First-principles data

compound; symmetry; system; method; remark; result; expt.
Mg6SnO8; Fm-3m; -0.75% biaxial strain in the (001) plane; MS0; -; effective mass of electrons 0.36 m0; -
trigonal Ta2ReS2Se4; P3m1; -; vdW-DF2; -; density of electronic states g(E) within roughly 0.2 eV on either side of the Fermi level 0.812 states/eV per atom; -
CO2; P42/mnm; at 4 GPa; mBEEF; -; effective mass of electrons 1.00 m0; -
tetragonal Zn2AlPN4; I-4; -; MACE-MPA-0 (machine-learned potential); -; "G_VRH 84.42 GPa; VRH-averaged elastic modulus E 215.0 GPa; elastic modulus C11 239.4 GPa; elastic modulus C12 120.6 GPa; elastic modulus C13 130.2 GPa; elastic modulus C33 189.3 GPa"; -
cubic Cs2RbIrO6; Fm-3m; -; DFT (LDA); -; volume 17.8 Å³/atom; -
tetragonal WAlCu; I4mm; -; PET-OMat-S (machine-learned potential); -; volume 14.2 Å³/atom; -
tetragonal YAg2Ga2; I4/mmm; under 2.5 GPa; DFT-PBEsol; -; density of electronic states g(E) within roughly 0.2 eV on either side of the Fermi level 0.523 states/eV per atom; -
Zn4SeTe2S; Cm; -; SG4; -; hole eff. mass (directional harmonic avg.) 0.259 m0; -
hexagonal iron carbodiimide; P-6m2; -; DFT (LDA); -; "density of electronic states g(E) within roughly 0.4 eV on either side of the Fermi level 0.524 states/eV per atom; maximum spin magnetic moment on a single atom 3.206 Bohr magnetons"; -
ScMnGe; Pnma; -; r2SCAN+rVV10; "not the ground state; doubtful: it includes the strain energy of another functional's geometry"; formation energy per atom -0.71 eV atom⁻¹; -
orthorhombic FeCoPtNi; Pmmm; -; DFT (LDA); -; magnetization M 1.35 μ_B/atom; FeCoPtNi (alloy, Fm-3m): saturation moment per atom = 1.452 μB (50 K, isothermal magnetization)
tetragonal Sc2ZrCo3; P4/mmm; -; DFT-PBEsol; -; bulk modulus B0 132 GPa; -
KMnVF6; P312; -1% biaxial strain in the (0001) plane; PBEsol+DMFT; -; calculated band-gap energy 3.14 eV; -
orthorhombic MnGaB; Cmmm; -; DFT-PBEsol; -; Debye temperature (elastic) 603.2 K; -
cubic AuZn5; F-43m; -; TPSS; -; density of electronic states g(E) within roughly 0.2 eV on either side of the Fermi level 0.337 states/eV per atom; -
orthorhombic HfSi2O6; C222; under 10 GPa; DFT (r2SCAN); doubtful; hole eff. mass (directional harmonic avg.) 1.609 m0; -
orthorhombic Cu3AsS4; Fmm2; -; DFT (LDA); -; density of electronic states g(E) within roughly 0.4 eV on either side of the Fermi level 0.223 states/eV per atom; -
Sc2PSe; Pmmn; -; DFT-PBEsol; -; density of electronic states g(E) within roughly 0.2 eV on either side of the Fermi level 0.325 states/eV per atom; -
tetragonal Zr2IrNi3Si4; P-4m2; -; DFT-PBEsol; -; formation energy per atom -0.91 eV atom⁻¹; -
hexagonal Y2CN2O2; P63/mmc; -; G0W0+BSE; -; "lowest direct exciton binding energy 0.869 eV; n_BSE(589 nm) 1.986"; -
rhombohedral Cd6S5Te; R3; ε_[1-100] = -0.5%, uniaxial; DFT-PBEsol; -; calculated band-gap energy 0.84 eV; -
trigonal Cd3PbSeTe3; P3m1; -; DFT-PBEsol; -; "mass density 5.950 g/cc; avg. NN distance rNN 2.791 angstrom; a-axis length 4.519 angstrom; c-axis lattice parameter 15.88 angstrom; mean distance d_avg of the 4 nearest atoms from the Pb site 3.113 angstrom"; -
monoclinic Sn3HfSSe7; Cm; ε_[010] = -0.5%, uniaxial; DFT (r2SCAN); -; calculated band-gap energy 0.19 eV; -
monoclinic GaInAl2N4; C2/m; -; PET-OMat-S (machine-learned potential); -; volume 9.9 Å³/atom; -
cubic Mo2IrNiSi2; F-43m; under 2 GPa; vdW-DF; -; density of electronic states g(E) within roughly 0.4 eV on either side of the Fermi level 0.960 states/eV per atom; -
monoclinic Sc2Mg3Ge; Pm; -; rev-vdW-DF2; doubtful: it includes the strain energy of another functional's geometry; formation energy per atom -0.18 eV atom⁻¹; -
monoclinic As2SSe2; C2/m; under 0.5 GPa; rMS-RPBEl; -; "optical reflectance for 589 nm light 47.68 %; refractive index at 589 nm 4.691; imaginary refractive index (589 nm) 1.865; refractive index at 193 nm 1.170; imaginary refractive index (193 nm) 2.093"; As2SSe2 (amorphous) at ambient pressure: refractive index = 2.7 (at 1550 nm)
rhombohedral WPtNi2Al4; R3m; ε_[11-20] = +0.75%, uniaxial; DFT (r2SCAN); -; calculated band-gap energy 0.00 eV; -
rhombohedral MnIr2Sn4; R-3m; constrained to the MnIr2Al4 lattice; MACE-MPA-0 (machine-learned potential); -; "G_VRH 55.67 GPa; VRH-averaged elastic modulus E 158.8 GPa; elastic modulus C11 437.6 GPa; elastic modulus C12 350.2 GPa; elastic modulus C13 287.6 GPa; elastic modulus C33 516.7 GPa"; -
orthorhombic BaCo2Ga5; Immm; -; DFT-PBEsol; -; formation energy per atom -0.36 eV atom⁻¹; -
Al3B2N3As2; R3m; -; mTASK; -; density of electronic states g(E) within roughly 0.2 eV on either side of the Fermi level 0.121 states/eV per atom; -
K4NiPtSe4; Cm; -; hybrid DFT (HSE06); -; calculated direct band gap 2.563 eV; -